Simulation summary

According to DFT-PBE, Cs<sub>4</sub>PdSn<sub>4</sub> (space group P4<sub>2</sub>/nmc) has a ρ of 4.53 g/cm³, an E<sub>hull</sub> (compound itself excluded from the hull) of 23 meV/atom and an E<sub>coh</sub> of 2.46 eV per atom. At the r2SCAN+U level, F<sub>6</sub>Na<sub>2</sub>U (space group Fddd) (remark: the magnetic order is undecided) shows a net magnetic moment μ of 0.22 μB per atom. At the DFT-r2SCAN level, CsP<sub>2</sub> (space group R-3m) (without spin polarization) shows a ρ of 3.18 g/cm³, an E<sub>coh</sub> of 2.98 eV per atom and a DOS(E<sub>F</sub>) of 0.94 per eV per atom. At the r2SCAN+rVV10 level, AlClO (space group Pmmn) shows a calculated band gap of 6.64 eV. At the r2SCAN+rVV10 level, Cd<sub>2</sub>RbSb<sub>3</sub>Zn<sub>2</sub> (space group R-3m) shows a compression modulus of 35 GPa. According to r2SCAN+rVV10, As<sub>4</sub>BaGdTh<sub>2</sub> (space group Imma) has a net magnetic moment μ of 0.00 μB per atom. According to DFT-PBE, Cs<sub>10</sub>Ni<sub>2</sub>O<sub>4</sub>Te<sub>3</sub> (space group Pmmm) has a net magnetic moment μ of 0.00 μB per atom. At the DFT-PBE level, anti-K2NiF4-type Br<sub>2</sub>K<sub>4</sub>O shows an E<sub>form</sub> of -1.46 eV per atom. At the an optimally tuned hybrid with spin-orbit coupling level, Al<sub>3</sub>Cs<sub>2</sub>F<sub>12</sub>Li (space group R-3m) shows a calculated band gap of 13.30 eV. At the r2SCAN+rVV10 level, AgCdCsSe<sub>2</sub> (space group Cmme) shows an E<sub>form</sub> of -0.84 eV per atom. According to r2SCAN+rVV10, Bi<sub>2</sub>Cl<sub>2</sub>F<sub>2</sub>O (space group C2/m) has a ρ of 7.19 g/cm³, an E<sub>hull</sub> (compound itself excluded from the hull) of 38 meV/atom and an E<sub>coh</sub> of 3.62 eV per atom. At the r2SCAN+rVV10 level, CoO<sub>3</sub>V (space group Pnma) shows an E<sub>form</sub> of -2.10 eV per atom. At the r2SCAN+rVV10 level, Bi<sub>2</sub>CaCl<sub>2</sub> (space group P-3m1) shows a ρ of 5.64 g/cm³, an E<sub>hull</sub> (compound itself excluded from the hull) of 55 meV/atom, an E<sub>coh</sub> of 3.62 eV per atom and a DOS(E<sub>F</sub>) of 0.03 per eV per atom. According to DFT-r2SCAN, AgBiO2 (space group C2/c) has a ρ of 7.95 g/cm³, an E<sub>hull</sub> (compound itself excluded from the hull) of 74 meV/atom and an E<sub>coh</sub> of 3.50 eV per atom. At the DFT-r2SCAN level, CrGd<sub>2</sub>O<sub>6</sub> (space group I-42m) (remark: the crystal is unstable) shows an energy required to liberate one O<sub>2</sub> molecule of 1.83 eV per molecule. At the DFT-HSE06 level, F<sub>4</sub>HgNa<sub>2</sub> (space group Cmmm) shows a calculated band gap of 4.25 eV. At the r2SCAN+rVV10 level, CF<sub>2</sub>Y<sub>2</sub> (space group P-3m1) shows an E<sub>form</sub> of -2.74 eV per atom. At the DFT-r2SCAN level, Fe2ZnGaAl4 (space group Cmmm) (remark: the magnetic order is undecided) shows a largest site-resolved magnetic moment of 1.36 Bohr magnetons, a magnetization of 0.00 T and an energy gain of the FM state over the most stable alternative spin configuration of -2 meV per magnetic atom. According to a Pourbaix diagram (r2SCAN, with tabulated energies of ions and oxides), β-Pb3(PO4)2 (space group R-3m) has a highest proportion of atoms, excluding oxygen and hydrogen, that pass into solution or the gas phase between pH 5 and 9 and between 0.6 and 1 V of 100 %, a product-to-parent volume ratio for oxygen-bearing solids formed at the maximum decomposition driving force over pH 5 to 9 and 0.6 to 1 V of 0.0, a max. ΔG<sub>pbx</sub> (pH 5 to 9, 0.6 to 1 V) of 0.03 eV per atom and a base-10 logarithm of the highest molal solubility between pH 5 and 9 and between 0.6 and 1 V of -1.1. At the DD-r2SCANH with spin-orbit coupling level, Cs<sub>2</sub>F<sub>6</sub>LiSc (space group Fm-3m) shows a calculated band gap of 12.26 eV. At the DFT-r2SCAN level, LiLa2HO3 (space group Immm) shows a calculated band gap of 2.37 eV. At the PBE+U level, Fe<sub>2</sub>O<sub>5</sub>Pb<sub>2</sub> (space group I-4m2) shows an E<sub>form</sub> of -1.50 eV per atom. At the r2SCAN+rVV10 level, Fe<sub>4</sub>PSe<sub>3</sub> (space group P4mm) shows a ρ of 5.06 g/cm³, an E<sub>coh</sub> of 4.18 eV per atom and a DOS(E<sub>F</sub>) of 0.456 per eV per atom. According to r2SCAN+rVV10, Cs3Sn3Bi (space group R3m) has a ρ of 4.71 g/cm³, an E<sub>hull</sub> (compound itself excluded from the hull) of 59 meV/atom and an E<sub>coh</sub> of 2.56 eV per atom.